DFT results

crystal, symmetry, system, method, remark, result, lab value
Al3Ge2MnY3(10-10) surface, P-62m, t_film = 11.9 Å, HISS, not the ground state, density of states within about 0.2 eV of the Fermi level 0.359 states/eV per atom; spin polarisation near the Fermi level -23.06 %; largest spin moment on one atom 3.945 μB, -
C4Mo2TaW, P3m1, -, PET-OMat-S (machine-learned potential), -, lowest optical phonon at the zone centre (negative if imaginary) 109.5 cm⁻¹, -
TiTaFeCo, F-43m, "neutral Ta vacancy, 32-atom cell", DFT-PBEsol, doubtful, net spin moment of the cell 10.27 μB, -
AgCaGa4(110) surface, C2/m, t_film = 5.1 Å, DFT-r2SCAN, -, mean distance to the nearest neighbour 2.632 Å; distance between the film's outermost nuclei 3.705 Å; shortest distance between two atoms 2.509 Å, -
scheelite-type hafnium germanate, -, "H at the O position (H(O)), substitution level 1/16", DFT-PBEsol, -, net spin moment of the cell 1 μB; largest spin moment on one atom 0.162 μB, -
Sb2TeY3, -, "(10-10)-oriented film, ~11 Å slab cut parallel to the {211} planes of the cubic parent structure", DFT-PBEsol, -, density of states within about 0.2 eV of the Fermi level 0.713 states/eV per atom, -
SrCrF6, R-3m, "(11-20) surface, 10.7 Å film", MS0, -, electron affinity 7.7 eV, -
Al3FeLa3Si2(10-10) surface, P-62m, t_film = 18.3 Å, r2SCAN+rVV10, -, surface energy 1.2 J/m2, -
AlCdMgSc, I4/mmm, -, DFT-PBEsol, -, density of states within about 0.4 eV of the Fermi level 0.451 states/eV per atom, -
silicon(IV) oxide, I-42d, "Pt at the Si position (Pt(Si)), substitution level 1/16", SCAN0, doubtful, calculated widest gap near the Fermi level 3.470 eV, undoped SiO2 (phase not stated): band gap 9.0 eV (300 K)
Ga3GeSr2Zn4, C222, "neutral missing Ga atom (v(Ga)) (4-fold site), supercell size: 30 atoms, reference: pure elements", r2SCAN+SOC, doubtful: it includes the strain energy of another functional's geometry, formation energy 0.6 eV, -
tantalum tetratelluride, C2/c, "Ir at the Ta position (Ir(Ta)), substitution level 1/6", DFT (LDA), doubtful: it includes the strain energy of another functional's geometry, substitution energy 2.9 eV, -
Ruddlesden-Popper Al2Gd2O7Sr, -, -, HISS, -, calculated widest gap near the Fermi level 5.897 eV; calculated gap between filled and empty levels 5.897 eV; largest spin moment on one atom 6.923 μB, -
Al4AuSc5(110) surface, P4/mmm, t_film = 9.5 Å, DFT-HSE06, doubtful: it includes the strain energy of another functional's geometry, surface energy 1.3 J/m2, -
Au5Cu7, C2/m, -, DFT (LDA), -, density of states within about 0.4 eV of the Fermi level 0.278 states/eV per atom, -
chalcopyrite copper gallium ditelluride, -, "Mo at the Cu position (Mo(Cu)), substitution level 1/16", DFT-HSE06, -, calculated widest gap near the Fermi level 1.070 eV; calculated gap between filled and empty levels 0.000 eV, undoped CuGaTe2 (I-42d): band gap 1.24 eV (at about 300 K)
C8Ta5Zr3, C2/m, -, DFT-PBEsol, -, density of states within about 0.4 eV of the Fermi level 0.276 states/eV per atom, -
GeHf, Fm-3m, "neutral interstitial O (O(i)), Ge-rich limit, 32-atom supercell", DFT-r2SCAN, doubtful, formation energy -1.5 eV, -
CLaO, C2/m, "Gd at the La position (Gd(La)), substitution level 1/8", DFT-PBEsol, -, net spin moment of the cell 7 μB; largest spin moment on one atom 6.858 μB, -
C2MoTaV, R3m, -, MACE-MPA-0 (machine-learned potential), -, shear modulus (Hill average) 155.6 GPa; Young's modulus (Hill average) 402.5 GPa; elastic constant C11 528.5 GPa; elastic constant C12 193.8 GPa; elastic constant C13 226.4 GPa; elastic constant C33 576.7 GPa, -
Cd2HgTe3, Imm2, "(010) surface, 6.9 Å film", optB86b-vdW, doubtful: it includes the strain energy of another functional's geometry, surface energy 0.4 J/m2, -
Ga2MgPtSr(100) surface, Imm2, t_film = 4.4 Å, r2SCAN+SOC, doubtful, density of states within about 0.2 eV of the Fermi level 0.568 states/eV per atom, -
Cu8P, I4/mmm, "(100) surface, 7.6 Å film", DFT-HSE06, -, density of states within about 0.2 eV of the Fermi level 0.197 states/eV per atom, -
Mo2S5Se5W3, Cm, "two-dimensional structure, 2 monolayers", r2SCAN+D3(BJ), -, calculated band gap 1.3 eV, -
Cu2SiS3, Fdd2, "Te substituting for S (site 3 of 3), 1 in 12", DFT-HSE06, -, calculated widest gap near the Fermi level 2.179 eV; calculated gap between filled and empty levels 2.179 eV, undoped Cu2SiS3 (phase not stated): band gap 2.56 eV
BaSr3Pd, Pm-3m, "neutral Pd vacancy, 35-atom cell", DFT-PBEsol, -, density of states within about 0.4 eV of the Fermi level 0.911 states/eV per atom, -
B2 ruthenium monoaluminide, -, "W at the Al position (W(Al)), substitution level 1/16", MS-B86bl, -, density of states within about 0.4 eV of the Fermi level 0.689 states/eV per atom, -
molybdic oxide-II, P21/m, "Bi at the Mo position (Bi(Mo)), with 12.5% bismuth", DSH, -, calculated widest gap near the Fermi level 3.593 eV; calculated gap between filled and empty levels 3.593 eV; net spin moment of the cell 1 μB, undoped MoO3 (Pnma): band gap 2.9 eV (direct)
orthorhombic MnAl6, -, "Bi substituting for Al (site 2 of 3), 1 in 24", DFT-r2SCAN, -, density of states within about 0.4 eV of the Fermi level 0.334 states/eV per atom, -
Co3IrRu3, P3m1, "Mn at the Ru position (Mn(Ru)) (site 6 of 6), with 5.56% manganese", DFT-PBEsol, -, lattice constant a 2.635 Å; lattice constant c 28.59 Å; mean distance from the doped site to its 12 nearest neighbours 2.576 Å; change in volume per atom -0.593 %, -
AgCaF4, I4/mcm, "Br at the F position (Br(F)), substitution level 1/16", DFT-r2SCAN, "doubtful: the average over energy may be far from the value at the Fermi level itself, and can even change the other way", density of states within about 0.4 eV of the Fermi level 0.426 states/eV per atom, -
double perovskite CaF6He2Zr(110) surface, -, t_film = 12.1 Å, HSE12, -, calculated band gap 8.6 eV, -